Compound  Space group  Case  Method  Remark  Result  measured
ordered MoSe₀.₅S₁.₅  -  two-dimensional (2D) nanosheet, both in-plane lattice constants changed by -0.8%  DFT-r2SCAN  doubtful  ionization energy 5.70 eV  -
ZrNb₄N₅  R3̄m, #166  in the Nb₄TaN₅ lattice  DFT (LDA)  -  mean distance to the nearest neighbour 2.170 Å; mean distance from the Zr site to its 6 nearest neighbours 2.221 Å  -
Pd (palladium)  Fm3̄m, #225  -  r2SCAN+rVV10  -  density of states within about 0.2 eV of the Fermi level 2.034 states/eV per atom; mean Fermi velocity 2.960 10⁵ m/s  -
cubic perovskite calcium titanate  -  -  DFT (LDA)  -  density 4.082 g/cm³; mean distance to the nearest neighbour 2.063 Å; lattice constant a 3.810 Å; mean distance from the Ca site to its 12 nearest neighbours 2.694 Å  a = 3.85 Å (cubic perovskite, pseudocubic); CaTiO3 (orthorhombic, Pnma): density = 4.1 g/cm³
Mo₅B₆  Cmmm, #65  +2% (010) biaxial strain  PET-OMat-S (machine-learned potential)  -  energy relative to the unstrained cell 12.14 meV/atom; mean in-plane stress, positive in tension 10.04 GPa  -
SiC₂ (silicon dicarbide)  P3̄m1, #164  +1% (0001) biaxial strain  DFT-PBEsol  -  volume 9.3 Å³ per atom  -
Ni₂NBr  P3m1, #156  external pressure of 15 GPa  DFT-PBEsol  -  density of states within about 0.2 eV of the Fermi level 0.929 states/eV per atom  -
ZrN (zirconium nitride)  P6₃/mmc, #194  -  DFT-PBEsol  -  volume 11.7 Å³ per atom  ZrN (Fm-3m): volume = 11.99 Å³/atom (diffraction)
GdOBr (gadolinium oxybromide)  P4/nmm, #129  -  DFT-HSE06  -  calculated band gap 5.43 eV  -
MnO  P42/mmc  -  DFT-PBEsol  not the ground state; doubtful  density of states within about 0.2 eV of the Fermi level 0.525 states/eV per atom; spin polarisation near the Fermi level -27.63 %  -
SnSc2Te4  -  sheet  DFT-HSE06  -  calculated smallest direct gap 1.623 eV  -
LiInS₂ (lithium thioindate)  P3m1, #156  -  DFT (LDA)  -  elastic constant C13 23.78 GPa; elastic constant C33 60.12 GPa; elastic constant C44 11.32 GPa  -
AlB₅P₆  Amm2, #38  -  DFT (LDA)  doubtful: it includes the strain energy of another functional's geometry  formation energy 0.20 eV per atom  -
PbSeO3  P21/m  -0.5% uniaxial strain along [100]  PBE0@PBE  -  calculated smallest direct gap 4.663 eV  unstrained PbSeO3 (P21/m): band gap = 3.17 eV
AgNaO  I4/mmm, #139  -  DFT-PBEsol  -  density 4.800 g/cm³; mean distance to the nearest neighbour 2.141 Å; lattice constant a 9.362 Å; lattice constant c 4.637 Å; mean distance from the Na site to its 4 nearest neighbours 2.343 Å  a = 9.52, c = 4.617 Å
PtCo₅Ti₄  P4/mmm, #123  -  r2SCAN+rVV10  doubtful: it includes the strain energy of another functional's geometry  formation energy -0.24 eV per atom  -